DFT results

Ga2AlP2N (P3m1, no. 156)
functional: PET-OMat-S (machine-learned potential)
isotropic shear modulus μ (Hill approximation): 50.08 GPa
E_Hill: 126.6 GPa
C11: 153.7 GPa
C12: 57.03 GPa
C13: 45.40 GPa
C33: 203.2 GPa

marcasite-type RuP2 (Pnnm), +2% uniaxial strain along [100]
functional: HSE06@PBE
theoretical bandgap: 0.84 eV
observed: unstrained RuP2 (Pnnm): optical gap 1.0 eV (298 K, approximate, sintered sample, diffuse reflectance)

Pd2Ni2GeSi3 (Pm)
functional: DFT-PBE
volume per atom: 14.1 Å3/atom

InGa2AlSb4 (Cm, no. 8)
functional: DFT-PBE
remark: without LO-TO splitting
top zone-centre optical mode: 303 cm⁻¹

GeSb2SeTe3, sheet
functional: DFT-r2SCAN
remark: doubtful
conduction band minimum below the vacuum level: 4.61 eV

ZrTaF6 (Fm-3m, no. 225)
functional: DFT-r2SCAN
E_form: -3.08 eV/atom

Co2CuAl2 (R-3m, no. 166), (0001) in-plane biaxial strain of -2.4%
functional: DFT-PBE
volume per atom: 12.3 Å3/atom

Mg3Cd5 (P3m1)
functional: MACE-MPA-0 (machine-learned potential)
volume per atom: 22.5 Å3/atom

Li2NbBiO6 (R-3, no. 148)
functional: HSE06@PBE
theoretical bandgap: 2.99 eV

W4S3Se4Te (P3m1, no. 156), at 1 gigapascals
functional: r²SCAN+D3(BJ)
lattice constant a: 3.264 angstrom
c lattice constant: 25.58 angstrom
D_calc: 8.971 g cm⁻³
⟨dNN⟩: 2.494 angstrom
shortest Se–neighbor distance in the first coordination shell: 2.515 angstrom
maximum first-shell bond length around selenium: 2.529 angstrom

GaAlN2O8 (C2)
functional: SevenNet-0 (machine-learned potential)
lowest optical-branch frequency at the BZ center (negative for an imaginary mode): 90.74 cm⁻¹

Na2O6BrCl (Cm, no. 8)
functional: DFT-PBEsol
remark: doubtful
electron effective mass: 0.98 m₀

Sn3S2Se4, freestanding sheet
functional: DFT-HSE06
theoretical bandgap: 1.60 eV

SiGe5 (I-4m2), at 3 GPa
functional: Tersoff (force field)
remark: without LO-TO splitting
top zone-centre optical mode: 452 cm⁻¹

Li2FeCoO4 (C2/m, no. 12)
functional: PET-OMat-S (machine-learned potential)
volume per atom: 8.8 Å3/atom

Nb (Im-3m)
functional: r²SCAN+D3(BJ)
bulk modulus B: 183 GPa
observed: bulk modulus 169 GPa (bcc)